Simulation summary

crystal; symmetry; theory; remark; result; measured
4H SiC(11-20) deposited on orthorhombic Zn2PN3(100); -; r²SCAN+rVV10 with HSE06 band edges; -; "valence offset (film less substrate) 1.51 eV; conduction offset (film less substrate) 0.437 eV"; -
P21/m PbTi3O7(001) on Fdd2 PtF4(110); -; r²SCAN+rVV10 with HSE06 band edges; -; "valence offset (film less substrate) 1.06 eV; conduction offset (film less substrate) 1.04 eV"; -
P-3m1 PdTe2(0001) on P-62m SrAs(10-10); -; r²SCAN+rVV10; -; "shortest distance across 2.78 Å; interface dipole 2.09 eV"; -
orthorhombic Te2SO7(110) contacted by cubic Al(110), lattice match 3; -; r²SCAN+rVV10 with HSE06 band edges; this method failed a lab check: a barrier's change between two metals on one substrate; "electron barrier 2.16 eV; hole barrier 2.66 eV"; -
junction between GaAs0.4375Sb0.5625 and In0.3125Al0.6875As0.5Sb0.5 (substrate: InP(001)); -; HSE06 + SOC; -; "electron barrier from the first layer into the second 0.477 eV; hole barrier from the first layer into the second 0.224 eV; calculated first layer's gap 0.693 eV; calculated second layer's gap 1.39 eV"; -
orthorhombic Fe3B; Pnma; DFT (r2SCAN); -; volume 9.9 Å³ per atom; -
orthorhombic LaInO3(110) deposited on hexagonal WSe2(0001); -; r²SCAN+rVV10 with HSE06 band edges; -; "valence offset (film less substrate) -1.70 eV; conduction offset (film less substrate) 1.23 eV"; -
Pt(001) coating on polar orthorhombic hafnia-type HfO2(210); -; r²SCAN+rVV10; this method failed a lab check: a work of adhesion's change between two substrates; "work of separation 1.60 J/m²; work of adhesion (at most twice the metal's surface energy) 1.60 J/m²; contact angle 111 degrees"; -
I4/mmm Ba2PbO4(001) on Pm-3m KHgF3(100), fit 2; -; r²SCAN+rVV10 with HSE06 band edges; -; "valence offset (film less substrate) 1.20 eV; conduction offset (film less substrate) 1.44 eV"; -
In0.1875Al0.125Ga0.6875As/In0.0625Ga0.9375As0.8125P0.1875 on GaAs(001); -; HSE06 + SOC; -; "electron barrier from the first layer into the second 0.0836 eV; hole barrier from the first layer into the second 0.0800 eV; calculated first layer's gap 1.23 eV; calculated second layer's gap 1.39 eV"; -
tetragonal Ag2BaGeS4(100) contacted by cubic Ag(111); -; r²SCAN+rVV10 with HSE06 band edges; this method failed a lab check: a barrier's change between two metals on one substrate; "electron barrier 1.05 eV; hole barrier 0.577 eV"; -
cubic ZnSe(110) deposited on tetragonal Ba4Sb2O(001); -; r²SCAN+rVV10 with HSE06 band edges; -; "valence offset (film less substrate) -1.24 eV; conduction offset (film less substrate) 0.142 eV"; -
rhombohedral GeSb2Te4(0001) deposited on tetragonal Zr3GeO8(001); -; r²SCAN+rVV10 with HSE06 band edges; -; "valence offset (film less substrate) 3.95 eV; conduction offset (film less substrate) -1.54 eV"; -
F-43m ZnTe(110) on Pnma SrV2O6(001); -; r²SCAN+rVV10; -; "work of separation 0.248 J/m²; shortest distance across 2.00 Å; interface dipole 0.460 eV"; -
orthorhombic Mg2NiO3; Immm, orthorhombic; r²SCAN+rVV10; -; "density 4.72 g/cm³; energy above competing phases 8 meV/atom; cohesive energy 5.28 eV/atom"; -
cubic iron mononitride; F-43m, cubic; DFT (r2SCAN); -; volume 10.9 Å³ per atom; volume 9.99 Å³/atom (diffraction)
film of orthorhombic Zn2SnO4(100) [spinel (110)] on cubic BP(110); -; r²SCAN+rVV10; -; "work of separation 1.53 J/m²; shortest distance across 1.47 Å; interface dipole -0.889 eV"; -
rhombohedral CaPtF6(01-12) contacted by monoclinic TaSb2(001); -; r²SCAN+rVV10 with HSE06 band edges; this method failed a lab check: a barrier's change between two metals on one substrate; "electron barrier 0.795 eV; hole barrier 3.85 eV"; -
tetragonal GdPt2Si2; P4/nmm, tetragonal; DFT (r2SCAN); the magnetic order is undecided; magnetic moment 0.00 μB per atom; -
Pm-3m MgAu(110) on P4/nmm SmSF(001); -; r²SCAN+rVV10; this method failed a lab check: work of separation; work of separation 0.687 J/m²; -
cubic ZnS(110) deposited on cubic SrTiO3(110), lattice match 4; -; r²SCAN+rVV10 with HSE06 band edges; -; "valence offset (film less substrate) 1.50 eV; conduction offset (film less substrate) 1.57 eV"; -
film of hexagonal ZnS(10-10) [4H polytype] on tetragonal PbTiO3(100); -; r²SCAN+rVV10; -; "work of separation 0.881 J/m²; shortest distance across 1.99 Å; interface dipole 1.20 eV"; -
monolayer SnO on ZrSiS; -; r²SCAN+rVV10; -; "unrelaxed work of separation 0.250 J/m²; spacing 3.38 Å; work function of the contact 4.81 eV; change of vacuum level on adding the sheet -0.133 eV"; -
film of cubic LaPd3(111) on rhombohedral Sr3P2O8(0001); -; r²SCAN+rVV10; this method failed a lab check: work of separation; work of separation 0.772 J/m²; -
body-centered tetragonal indium metal; -; DFT (r2SCAN); -; magnetic moment 0.00 μB per atom; -
2D heterostructure PdS2/SnSe; -; r²SCAN+rVV10; -; "binding energy 19.9 meV/Å²; spacing 3.12 Å; interface dipole 0.126 eV"; -
P42/nmc ZrO2(100) on Cm ScAl3N4(010) [wurtzite (11-20)]; -; r²SCAN+rVV10 with HSE06 band edges; -; "valence offset (film less substrate) -1.63 eV; conduction offset (film less substrate) -0.977 eV"; -
rhombohedral B6O(10-11) deposited on cubic Si(100); -; r²SCAN+rVV10 with HSE06 band edges; -; "valence offset (film less substrate) -1.43 eV; conduction offset (film less substrate) 0.254 eV"; -
Sb(0001) coating on rutile-type TiO2(101); -; r²SCAN+rVV10; this method failed a lab check: a work of adhesion's change between two substrates; "work of separation 0.300 J/m²; work of adhesion (at most twice the metal's surface energy) 0.301 J/m²; contact angle 90.0 degrees"; -
AlPt on amorphous HfO2; -; DFT (r2SCAN); a learned potential made the glass; "work function of the parted electrode 4.38 eV; unrelaxed work of separation 2.06 J/m²"; -
2D heterostructure WTeS/MoSe2; -; HSE06 with r²SCAN's spin-orbit shift; -; "calculated lower sheet's gap 1.79 eV; calculated upper sheet's gap 1.65 eV"; -
F-43m CdTe(110) on P2/c MgWO4(010); -; r²SCAN+rVV10 with HSE06 band edges; -; "valence offset (film less substrate) 2.55 eV; conduction offset (film less substrate) -0.967 eV"; -